Calculations on rhombohedral Ge1 O8 Ti3 (No. 160) ((0001) biaxial strain, ε = +2.4%) with PBEsol yield a computed energy gap of 3.49 eV.
Calculations on tetragonal Ba2 Ca1 S6 W1 (No. 87) (under biaxial strain of -3% in the (001) plane, other dimensions fixed) with PBEsol (remark: doubtful) yield an energy difference ΔE with respect to the unstrained lattice of 19.61 meV per atom.
With r2SCAN, we obtain for rock-salt LiBr a bulk elastic modulus of 28 GPa. When it is measured, the bulk modulus is 23.8 GPa (rocksalt, 293 K).
With r2SCAN, we obtain for BaSrHfTiO6 (Pmmm) a length of lattice vector a of 4.063 Å, a cell parameter along the b axis of 5.710 Å, a c lattice constant of 5.713 Å, a calculated density of 6.857 g/cm^3 and an average nearest-neighbour interatomic distance of 2.164 Å.
With LDA, we obtain for cubic Br1 Rb1 (No. 221) (under +6.75% shear between [001] and [110]) a total (electronic + ionic) dielectric constant of 7.1. In experiments on unstrained Br1 Rb1 (NaCl type, Fm-3m), the static permittivity is 4.7.
Calculations on rhombohedral Ca1 O2 Zn1 (No. 166) (R-3m ordering, 25% unlike pairs) with PBEsol yield a volume per atom of 11.5 Å³/atom.
Calculations on cubic Bi1 Pd2 Zn1 (No. 225) with PBEsol yield a ΔHf of -0.25 eV/atom.
With LDA, we obtain for ZrCo6Ge6 (P6/mmm) (+2% biaxial strain in the (0001) plane) a density of states within about 0.4 eV of the Fermi energy of 0.817 states/eV per atom.
With PBEsol, we obtain for Cu3Au-type TiZn3 (using the TiPd3 cell parameters) an elastic stiffness c44 of 83.25 GPa, a Poisson's ratio (Hill) of 0.313, a vL (polycrystal) of 4.979 km s⁻¹, a polycrystalline transverse sound velocity of 2.597 km s⁻¹ and a Debye temperature derived from elastic moduli of 355.2 K.
Calculations on rhombohedral Nb4 Te3 (No. 166) (using the Bi4Te3 cell parameters) with PBE yield a density of states within about 0.2 eV of the Fermi energy of 0.852 states/eV per atom.
Calculations on Ta2S5 (Cmmm) with rSCAN yield a computed energy gap of 0.00 eV.
With PBE+U, we obtain for hexagonal Eu1 Ga1 Li1 (No. 186) a ΔHf of -0.25 eV/atom.
Calculations on orthorhombic O5 Ta2 (No. 59) with PBEsol (remark: doubtful) yield an average nearest-neighbour interatomic distance of 1.930 Å.
With CHGNet 0.3.0 (machine-learned potential), we obtain for monoclinic Ge1 O6 Te2 (No. 14) a volume per atom of 15.7 Å³/atom. When it is measured, the volume is 14.81 Å³/atom (293 K, diffraction).
Calculations on trigonal As5 In6 P1 (No. 156) with PET-OMAD-S (machine-learned potential) yield an arithmetic mean of the Voigt and Reuss shear moduli of 26.35 GPa, a modulus of elasticity (Hill average) of 68.19 GPa, an elastic stiffness c11 of 96.56 GPa, an elastic stiffness c12 of 37.29 GPa, an elastic stiffness c13 of 31.29 GPa and an elastic stiffness c33 of 103.3 GPa.
Calculations on tetragonal O6 S1 W1 (No. 123) with MACE-MPA-0 (machine-learned potential) yield a frequency of the lowest Γ-point optical mode (negative values denote imaginary frequencies) of -665.2 cm-1.
Calculations on orthorhombic C1 Ge3 Pb1 Si3 (No. 25) ((100) biaxial strain, ε = +2%) with PBEsol yield a density of states within about 0.2 eV of the Fermi energy of 0.216 states/eV per atom, an energy difference ΔE with respect to the unstrained lattice of 7.964 meV per atom and an average of the two in-plane principal stresses (tension taken as positive) of 3.269 GPa.
With MACE-MPA-0 (machine-learned potential), we obtain for CrTaC2 (P4/mmm) (remark: without LO-TO splitting) a top zone-centre optical mode of 507 cm-1.
With PBEsol, we obtain for tetragonal Cd2 N2 Zn1 (No. 139) a computed energy gap of 0.00 eV.
With PW91, we obtain for rhombohedral Mg1 Pb1 S1 Se1 (No. 160) (at a pressure of 6 GPa) a volume per atom of 24.9 Å³/atom.
Calculations on trigonal Ge2 In1 Sb1 Te5 (No. 156) (P3m1 ordering, 20% unlike pairs) with r2SCAN+rVV10 yield a length of lattice vector a of 4.239 Å, a c lattice constant of 17.00 Å, a calculated density of 6.400 g/cm^3 and an average nearest-neighbour interatomic distance of 2.943 Å. In the lab, Ge2 In1 Sb1 Te5 (trigonal, P-3m1) shows a density of 6.4356 g/cm³ (X-ray density from lattice parameters).
With PBE+rVV10L, we obtain for monoclinic Ge5 Si11 (No. 6) ((001) biaxial strain, ε = -1%) a hole effective mass mh* harmonically averaged over directions of 0.175 m0.
With MACE-MPA-0+D3(BJ) (machine-learned potential), we obtain for tetragonal Ge1 S4 Si1 (No. 82) (under uniaxial strain of +2.4% in the [110] direction) an energy difference ΔE with respect to the unstrained lattice of 1.156 meV per atom and a uniaxial stress (+ tensile, − compressive) of 0.659 GPa.
With SCAN, we obtain for NbTi3Al4 (P4/mmm) a density of states within about 0.2 eV of the Fermi energy of 0.608 states/eV per atom.